DFT results

Formula, Symmetry, Case, Functional, Volume [A^3/atom], experiment
lead telluride, "P6₃/mmc, no. 194", -1% uniaxial strain along [0001], r²SCAN, 35.4, "unstrained PbTe (Fm-3m): volume 33.61 Å³/atom (298 K, diffraction)"
Ti4Se7Te, P3m1, -, rVV10, 23.2, -